DFT results

Compound; Space group; System; Method; Remark; Result; experiment
K2ZnGeCl6; R3; +3% equibiaxial strain in (10-10), other strain components zero; DFT-PBEsol; without LO-TO splitting; top zone-centre optical mode 344 cm-1; -
chalcopyrite ZnSnAs2; I-42d; -2.4% uniaxial strain along [001]; DFT-r2SCAN; -; atomic volume 25 Å^3/atom; unstrained ZnSnAs2 (I-42d): volume = 25.04 Å³/atom (diffraction)
Hf2AlSi2; Immm; -0.8% biaxial strain in the (010) plane; HSE03; -; atomic volume 17 Å^3/atom; -
EuGe2-type barium disilicide; -; at 2 GPa; DFT-HSE06; -; theoretical band gap Eg 0.0 eV; BaSi2 (orthorhombic) at ambient pressure: band gap = 1.3 eV (polycrystal, resistivity vs temperature)
intermetallic Ag8Ga; I4/mmm; -; DFT-r2SCAN; -; "ρ 10.05 g/cc; mean nearest-neighbour (NN) spacing 2.874 Å; lattice constant a 8.729 Å; c 4.044 Å; average distance from the Ag site to its 12 nearest neighbors 2.895 Å"; -
palladium diantimonide; Pnnm; -; PET-MAD-S 1.6 (machine-learned potential); -; E_f -0.3 eV atom⁻¹; -
intermetallic Sc3Au2Rh; P4/mmm; -; SevenNet-0 (machine-learned potential); without LO-TO splitting; top zone-centre optical mode 185 cm-1; -
intermetallic Cu2PdZn3; P4/mmm; -; DFT-HSE06; -; atomic volume 13 Å^3/atom; -
intermetallic Cr2In; I4/mmm; -; DFT-PBEsol; -; Debye temperature ΘD from the average sound velocity 442.4 K; -
D019 MoIr3; -; -; OFR2; -; atomic volume 14 Å^3/atom; volume = 14.29 Å³/atom (diffraction)
Cd7S5Te2; R3m; -; DFT-PBEsol; -; "elastic constant C44 12.98 GPa; ν_VRH 0.367; longitudinal acoustic velocity (polycrystalline average) 3.755 km/s; S-wave velocity of the polycrystalline material 1.722 km/s; Debye temperature ΘD from the average sound velocity 192.1 K"; -
ordered AgZnAl0.5Ga0.5S3; P1; -; DFT-r2SCAN; -; E_f -0.8 eV atom⁻¹; -
In5N2AsSb2; Cm; -; DFT-r2SCAN; -; "lattice constant a 13.77 Å; length of lattice vector b 4.051 Å; c 10.18 Å; ρ 6.229 g/cc; mean nearest-neighbour (NN) spacing 2.357 Å; conventional unit-cell parameter β 120.2 degrees"; -
Ba2TiOS3; Immm; -; DFT-r2SCAN; doubtful; "mean clamped-ion dielectric constant 7.153; n∞ (orientational average) 2.674"; -
Pd3In2Ge; P6/mmm; -; DFT-PBEsol; -; lowest zone-center optical phonon frequency (negative if imaginary) -107.3 cm-1; -
SbB3P2As2; P3m1; -; rev-vdW-DF2; -; E_f -0.1 eV atom⁻¹; -
Ga7P3Bi2Sb2; R3m; -; PET-OMat-S (machine-learned potential); -; lowest zone-center optical phonon frequency (negative if imaginary) 22.97 cm-1; -
silver mercury aluminum selenide AgHg2AlSe4; I-42m; -; SevenNet-l3i5 (machine-learned potential); -; "elastic constant C44 18.66 GPa; ν_VRH 0.363; longitudinal acoustic velocity (polycrystalline average) 3.178 km/s; S-wave velocity of the polycrystalline material 1.472 km/s; Debye temperature ΘD from the average sound velocity 162.5 K"; -
intermetallic TiTa2Mn3; P4/mmm; -; DFT-r2SCAN; -; "density of states N(E) averaged over approximately EF ± 0.2 eV 0.496 states/eV per atom; spin polarisation near the Fermi level -51.33 %; highest spin magnetic moment among all atomic sites 0.525 μ_B"; -
intermetallic NiCu; Pm-3m; -; DFT (LDA); -; E_f 0.1 eV atom⁻¹; -
copper silver bromide CuAgBr2; P-4m2; -; PET-OMat-S (machine-learned potential); doubtful: the cell and its end members may not have kept one structure; ΔH_mix relative to CuBr (F-43m) and AgBr (F-43m) 7.127 meV atom⁻¹; -
MgCd2STe2; I-4m2; -; PET-OMAD-S (machine-learned potential); without LO-TO splitting; top zone-centre optical mode 280 cm-1; -
Ba2FeO2F2; I4/mmm; on the lattice of Sr2FeO2F2; HSE03; -; lowest zone-center optical phonon frequency (negative if imaginary) 103.0 cm-1; -
intermetallic La2AgCd3; P-6m2; -; DFT-PBEsol; -; atomic volume 25 Å^3/atom; -
ordered LaIn0.5Al0.5; Fm-3m; -; WC; doubtful: it includes the strain energy of another functional's geometry; E_f -0.4 eV atom⁻¹; -
Bi3SbO8; P-1; -; DFT-PBEsol; -; E_f -1.2 eV atom⁻¹; -
VNiSi; P63/mmc; -; AM05; doubtful: it includes the strain energy of another functional's geometry; E_f -0.6 eV atom⁻¹; -
NaYSSe; R3m; -; DFT-PBEsol; -; electron band mass 0.51 m_e; -
AgBSe2; Cc; at 4 GPa; DFT-r2SCAN; "doubtful: this method may have relaxed the cell to another structure than the given one; without LO-TO splitting"; top zone-centre optical mode 823 cm-1; -
intermetallic Pd7Al; Fm-3m; -; DFT-PBEsol; -; "lowest zone-center optical phonon frequency (negative if imaginary) 65.48 cm-1; λep 0.280; electron mean free path λ (300 K) 6.721 nm"; -
Sn2GeSi5; Cmm2; -; r2SCAN+SOC; -; electron band mass 0.32 m_e; -
Li2TeF6; P-31m; -; AM05; -; E_f -2.4 eV atom⁻¹; -